DFT results

DFT (PBE) predicts that Ti4TaGa4Al in C2/m has a density of electronic states g(E) within roughly 0.2 eV on either side of the Fermi level of 0.668 states/eV per atom.

r2SCAN+rVV10 predicts that HfCo2Si2 in I4/mmm has a density of electronic states g(E) within roughly 0.2 eV on either side of the Fermi level of 0.427 states/eV per atom.

DFT (PBE) predicts that a 2D slab of Nb2S3Se has a density of electronic states g(E) within roughly 0.2 eV on either side of the Fermi level of 0.829 states/eV per atom and an in-plane ⟨Y_2D⟩ of 87.54 N/m.

DFT (PBE) predicts that SiC in P63/mmc has a density of electronic states g(E) within roughly 0.2 eV on either side of the Fermi level of 0.119 states/eV per atom and a ΔE relative to P63mc of 784.9 meV atom⁻¹.

DFT (PBEsol) predicts that Ti2Ru3RhAl2 in P4/mmm (+2% biaxial strain in the (001) plane) has a density of electronic states g(E) within roughly 0.2 eV on either side of the Fermi level of 0.383 states/eV per atom, an energy relative to the unstrained structure of 13.54 meV atom⁻¹ and an avg. in-plane stress (+ = tension) of 8.205 GPa.

rVV10 predicts that ThCo2Sn2 in P4/nmm (spins alternating (110) planes) has a density of electronic states g(E) within roughly 0.2 eV on either side of the Fermi level of 0.889 states/eV per atom, an electron spin polarization in an energy window around E_F of 3.71 % and a maximum site-projected spin moment of 0.660 Bohr magnetons.

DFT (LDA) gives B2 TiAu in Pm-3m a density of electronic states g(E) within roughly 0.2 eV on either side of the Fermi level of 1.740 states/eV per atom, a ⟨v_F⟩ of 2.680 10⁵ m/s and a maximum site-projected spin moment of 0.000 Bohr magnetons. In experiments on TiAu (Pmma), the ordered moment is 0.15 μB (for Ti, at 2 K, by neutron diffraction, on a polycrystal).

PW91 gives L12 Fe3Ni a density of electronic states g(E) within roughly 0.2 eV on either side of the Fermi level of 1.381 states/eV per atom, a ⟨v_F⟩ of 2.622 10⁵ m/s, an electron spin polarization in an energy window around E_F of 18.81 % and a maximum site-projected spin moment of 1.814 Bohr magnetons.

DFT (PBE) gives Mn2CuAl in Pmmm a density of electronic states g(E) within roughly 0.2 eV on either side of the Fermi level of 0.791 states/eV per atom, a ⟨v_F⟩ of 3.197 10⁵ m/s, an electron spin polarization in an energy window around E_F of -34.81 % and a maximum site-projected spin moment of 2.649 Bohr magnetons.

rSCAN gives Ti4CN in I-4m2 (+1% biaxial strain in the (001) plane) a density of electronic states g(E) within roughly 0.2 eV on either side of the Fermi level of 0.506 states/eV per atom, an energy relative to the unstrained structure of 3.523 meV atom⁻¹ and an avg. in-plane stress (+ = tension) of 4.350 GPa.

DFT (r2SCAN) predicts that GeSi3C3Sn in P3m1 (+2.4% biaxial strain in the (11-20) plane) has a density of electronic states g(E) within roughly 0.2 eV on either side of the Fermi level of 0.140 states/eV per atom.

DFT (PBEsol) predicts that a 2D slab of ZrMoSe4 (+2% uniaxial strain in its plane, at right angles to a shortest lattice vector) has a density of electronic states g(E) within roughly 0.2 eV on either side of the Fermi level of 0.551 states/eV per atom, an energy relative to the unstrained structure of 2.503 meV atom⁻¹ and a σ_2D (uniaxial, tensile positive) of 1.259 N/m.

DFT (LDA) predicts that Fe2PtPdNi4 in Pmmm has a density of electronic states g(E) within roughly 0.2 eV on either side of the Fermi level of 0.949 states/eV per atom, an electron spin polarization in an energy window around E_F of -61.23 % and a maximum site-projected spin moment of 2.872 Bohr magnetons.

DFT (PBE) gives Sc3TiN4 in Pm-3m (remark: doubtful) a density of electronic states g(E) within roughly 0.2 eV on either side of the Fermi level of 0.160 states/eV per atom.

DFT (LDA) gives CeYCo4Si4 in C2/m (+2% biaxial strain in the (001) plane, other dimensions held) (remark: doubtful) a density of electronic states g(E) within roughly 0.2 eV on either side of the Fermi level of 0.936 states/eV per atom.

PBE+D3(BJ) predicts that Ca2AgSn in Amm2 (+2.4% biaxial strain in the (100) plane) (remark: doubtful: the k-mesh, or the interpolation on it, may be too coarse) has a density of electronic states g(E) within roughly 0.2 eV on either side of the Fermi level of 0.576 states/eV per atom and a ⟨v_F⟩ of 4.116 10⁵ m/s.

DFT (r2SCAN) gives Ni2GeSi in Pmc21 (+3% uniaxial strain along [100]) a density of electronic states g(E) within roughly 0.2 eV on either side of the Fermi level of 0.256 states/eV per atom, an energy relative to the unstrained structure of 3.563 meV atom⁻¹ and a σ (uniaxial, tension positive) of 3.121 GPa.

vdW-DF-C09 predicts that Bh-ordered CoPt (at 2 GPa) has a density of electronic states g(E) within roughly 0.2 eV on either side of the Fermi level of 0.989 states/eV per atom, a ⟨v_F⟩ of 3.647 10⁵ m/s, an electron spin polarization in an energy window around E_F of -64.39 % and a maximum site-projected spin moment of 1.843 Bohr magnetons. In experiments on CoPt (P4/mmm), the ordered moment is 1.7 μB (for Co, on a powder).

DFT (PBEsol) predicts that hcp La in P63/mmc (+0.8% biaxial strain in the (0001) plane) has a density of electronic states g(E) within roughly 0.2 eV on either side of the Fermi level of 1.830 states/eV per atom, an energy relative to the unstrained structure of 0.630 meV atom⁻¹ and an avg. in-plane stress (+ = tension) of 0.344 GPa.

PBEsol+D3(BJ) gives MgCu6Zn in P4/mmm a density of electronic states g(E) within roughly 0.2 eV on either side of the Fermi level of 0.289 states/eV per atom.

DFT (PBE) predicts that LiMnAs in P4/nmm has a density of electronic states g(E) within roughly 0.2 eV on either side of the Fermi level of 0.403 states/eV per atom, an electron spin polarization in an energy window around E_F of 11.30 % and a maximum site-projected spin moment of 1.647 Bohr magnetons. Experimentally, LiMnAs (tetragonal, antiferromagnetic, P4/nmm) has an ordered moment of 3.72 μB (for Mn, 1.6 K, neutron powder diffraction).

vdW-DF predicts that TaTi2C3 in Immm (+4.5% shear strain between [001] and [100]) has a density of electronic states g(E) within roughly 0.2 eV on either side of the Fermi level of 0.277 states/eV per atom.

DFT (PBEsol) predicts that TaW in Cmmm (on the lattice of HfW) has a density of electronic states g(E) within roughly 0.2 eV on either side of the Fermi level of 0.861 states/eV per atom and a ⟨v_F⟩ of 5.631 10⁵ m/s.

DFT (PBEsol) gives Ba2FeNbO6 in P4/mmm (+0.8% biaxial strain in the (110) plane) a density of electronic states g(E) within roughly 0.2 eV on either side of the Fermi level of 0.253 states/eV per atom, an electron spin polarization in an energy window around E_F of -45.05 %, a maximum site-projected spin moment of 3.361 Bohr magnetons, an energy relative to the unstrained structure of 1.177 meV atom⁻¹ and an avg. in-plane stress (+ = tension) of 2.030 GPa.